Simulation summary

Experimentally, Mg2GeSe4 (Pnma) has a band gap of 2.02 eV (orthorhombic, single crystal). At the HSE06 level, olivine-type Mg₂GeSe₄ shows a theoretical minimum direct band gap of 2.59 eV.

Experimentally, MnTiO3 (R-3) has a highest zone-centre phonon of 684 cm⁻¹ (ilmenite, ceramic, 300 K, Raman spectroscopy). According to r2SCANh, pyrophanite (MnTiO3) (R-3) (remark: without LO-TO splitting) has a highest-frequency Γ mode without LO–TO splitting of 693 cm⁻¹.